Computed values

crystal  symmetry  system  theory  theoretical lowest direct band-gap energy E_dir [eV]  experiment
wurtzite cadmium sulfide  -  -  HSE06@PBE  2.114  band gap 2.42 eV
AgBP2S6  -  ultrathin sheet, +0.75% equibiaxial in-plane strain  PBE0@PBE  3.016  -
Cs2LiVS4  Fddd, No. 70  -  DFT-LDA  1.460  -
SrMgSe2  R-3m, No. 166  -2.25% biaxial strain parallel to (0001)  HSE06@PBE  3.551  -
HfZrTi2O8  P-4m2, No. 115  -0.8% biaxial strain parallel to (110)  DFT (PBEsol)  2.395  -
SrAl2ZrO6  R32, No. 155  -  HSE06@PBE  5.528  -
Sc5Al3N8  R-3m  -  DFT-LDA  1.411  -
NaTlI2  P4/mmm  -  HSE06@PBE  3.169  -
B3NP2  Imm2, No. 44  (100) biaxial strain, ε∥ = +3%, ε⊥ = 0  HSE06@PBE  1.728  -
BiSbAs2O8  Pm, No. 6  +2% [001] uniaxial strain  r2SCAN meta-GGA  3.600  -
Ba2ZrTiO6  Amm2, No. 38  +1% [100] uniaxial strain  HSE06 hybrid DFT  4.612  -
MgZnS2  P3m1  -  HSE06@PBE  3.468  -
ScAl4BN6  P3m1, No. 156  at a pressure of 1.5 GPa  HSEsol  3.538  -
lead titanate  R3m, No. 160  -  r2SCAN meta-GGA  2.643  -
tantalum pentoxide  Cmmm, No. 65  -  DFT (PBE)  2.780  Ta2O5 (Amm2): band gap 4.0 eV (powder, diffuse reflectance)
rhombohedral barium titanate  -  +1.5% [0001] uniaxial strain  GW (G₀W₀@PBE)  4.238  unstrained BaTiO3 (tetragonal, P4mm): smallest direct gap 3.13 eV (single crystal, 298 K, from k^2 extrapolation, optical absorption edge)
FePS4  -  ultrathin sheet  DFT-LDA  0.556  -
Cd6Hg2MgZnTe10  Pm, No. 6  (001) biaxial strain, ε∥ = +2%, ε⊥ = 0  DFT (PBE)  0.191  -
InScO3  P6_3/mmc, No. 194  -  HSE06 hybrid DFT  4.004  -
tin dioxide  C2, No. 5  +1% biaxial strain parallel to (001)  DFT (PBEsol)  2.329  SnO2 (P42/mnm): band gap 3.5 eV (n-type electrode)
half-Heusler titanium cobalt antimonide  -  -2.4% [110] uniaxial strain  GW (G₀W₀@PBE)  2.047  -
Ga3AlPAs3  Cm, No. 8  +0.8% biaxial strain parallel to (010)  DFT (PBEsol)  0.792  -
AlBiO4  I-4, No. 82  -  GW (G₀W₀@PBE)  3.890  -
SnSi3O8  C2, No. 5  -  HSE06 hybrid DFT  5.295  -
In6TeS5  -  ultrathin sheet, -0.75% uniaxial strain along the shortest lattice vector  HSE06@PBE  2.851  -
CdHgBe2S4  P3m1, No. 156  [0001] axis strained by +1.5%, remaining dimensions unchanged  HSE06@PBE  1.745  -
In2AlP3  P3m1, No. 156  -  rSCAN  1.654  -
KCuZrS3  Cmcm, No. 63  +2% biaxial strain parallel to (100)  B3LYP  1.808  KCuZrS3 (Cmcm): optical gap 1.4 eV (at an unstated temperature, by diffuse reflectance, on a powder)
W4SSe7  Pm  -  PBE+D3(BJ)  1.084  -
Ga2AlP2As  P3m1, No. 156  -  GW (G₀W₀@PBE)  1.700  -
2H-WS2  P63/mmc  -  HSE06@PBE  2.293  smallest direct gap 2.0 eV (300 K, A exciton transition energy, exciton binding not added)
PbSnTi2O6  P4/mmm, No. 123  -  PBE+U  1.810  -